Computed values

1. Ga2Nb(001) surface (space group I41/amd), slab: large: RPBE DFT (RPBE) adsorption energy for H* -0.24 eV
2. olivine lithium manganese(II) phosphate: r2SCAN+U cell volume per atom 10.8 A^3/atom [experimental value: volume 10.81 Å³/atom (diffraction)]
3. CuCaP(0001) surface (space group P63/mmc): r2SCAN surface energy γ 1.23 J/m²
4. CuK11Si12O12N12 (space group P1): r2SCAN+rVV10 self-trapping energy for holes 1.04 eV, energy of the self-trapped hole level above the valence band maximum 2.17 eV